HISS run on IrPdSi2 (space group P21/m), (010) surface, 10.5 Å film finished: calculated energy band gap = 0.00 eV
PET-OMat-S (machine-learned potential) run on GaAgMgCa (space group F-43m), Au at the Ag position, site fraction 1/8 finished: substitutional energy = -0.80 eV
HSE06 run on LuLiS₂ (space group R-3m) finished: calculated energy band gap = 2.97 eV
HSE06 run on Nb₂Cu₃O₈ (space group P-1) (remark: not the ground state; doubtful) finished: calculated max. energy gap near E_F = 2.930 eV; vs observed: Nb2Cu3O8 (P-1): band gap 2.5 eV (film, 145 nm, 295 K, UV-vis absorption edge)
HSE06 run on MgBeCd2Te4 (space group P1) finished: calculated max. energy gap near E_F = 2.213 eV, calculated ε(lowest unoccupied) − ε(highest occupied) = 2.213 eV
PBEsol run on AgRuO₄ (space group I4₁/a) finished: ΔE_f = -0.60 eV per atom
PBEsol run on AuCuIn (space group I4mm), Ni substituting for Cu, 1 in 9 finished: substitutional energy = -0.04 eV
LDA run on Mo₄Se₃Te₅ (space group Pm), Sb at the Se position (site 1 of 3), site fraction 1/6 (remark: doubtful: it includes the strain energy of another functional's geometry) finished: substitutional energy = 1.65 eV
LDA run on cubic inverse perovskite Ca₃GeO finished: bulk modulus = 71 GPa
PBEsol run on NiCo₂Fe₂(110) slab (space group I4mm), slab thickness = 5.2 Å finished: net magnetic moment μ = 1.93 μB per atom
PBEsol run on LaBaF₅ (space group C2/c), Y at the Ba position, site fraction 1/6 finished: net spin magnetization integrated over the cell = 1 μB, largest local magnetic moment (spin contribution) = 0.098 μB
HSE06 run on Al₆Zn₂Sr (space group P4/mmm), neutral antisite Sr on the Al sublattice (site 1 of 3), supercell size: 36 atoms finished: electronic density of states near the Fermi level (within about 0.4 eV) = 0.350 states/eV per atom
HSE06+D3 run on AsSBr (space group P2₁/m) finished: a-axis lattice constant = 6.290 Å, length of lattice vector b = 3.711 Å, unit cell dimension c = 6.729 Å, volumetric mass density = 3.952 g/cc, average nearest-neighbor distance = 2.430 Å, cell angle beta (conventional cell) = 90.81 degrees
r2SCAN run on In₂Ir₂La(100) slab (space group I4/mmm), slab thickness = 6.4 Å finished: surface energy σ = 1.18 J/m^2
r2SCAN run on MgO (space group Fm-3m), Pt substituting for Mg, 1 in 27 finished: a-axis lattice constant = 4.226 Å, mean dopant–neighbour distance over the 6 closest atoms = 2.238 Å, ΔV_atom/V_atom = 1.549 %
HSE06 run on Pt₂Pd₃Fe₄ (space group Imm2) (remark: doubtful: it includes the strain energy of another functional's geometry) finished: ΔE_f = -0.38 eV per atom
PBEsol run on CrHfS₂Te₂ (space group P2/m), freestanding sheet, 1-layer-thick film finished: electronic density of states near the Fermi level (within about 0.2 eV) = 0.368 states/eV per atom, spin polarisation near the Fermi level = 57.01 %, largest local magnetic moment (spin contribution) = 2.973 μB
r2SCAN run on Rh₂Ta(101) slab (space group I4₁/amd), slab thickness = 7.6 Å finished: surface energy σ = 2.89 J/m^2
LDA+U run on PuI3 (space group Cmcm), sheet, 2 layers finished: ionization potential (IP) = 6.03 eV
PBEsol run on Hf₂Ge (space group I4/mcm), In at the Ge position, site fraction 1/8 finished: substitutional energy = 2.14 eV
HSE06+D3(BJ) run on Zn₂Sn₄Cd₂O₇N (space group P1), dopants close together finished: calculated max. energy gap near E_F = 1.359 eV, calculated ε(lowest unoccupied) − ε(highest occupied) = 1.359 eV
HSE12s run on WTa₃Ca₃N₈ (space group R-3m) finished: electronic density of states near the Fermi level (within about 0.4 eV) = 0.312 states/eV per atom
r2SCAN run on AlAgCu₃Ti (space group Amm2) finished: volumetric mass density = 7.542 g/cc, average nearest-neighbor distance = 2.578 Å, a-axis lattice constant = 4.377 Å, length of lattice vector b = 4.430 Å, unit cell dimension c = 8.479 Å, average distance from Cu to its 14 nearest neighbors = 2.784 Å
r2SCAN run on Mo₄W₃Nb₂(11-20) slab (space group P-3m1), slab thickness = 8.9 Å finished: electron work function = 4.57 eV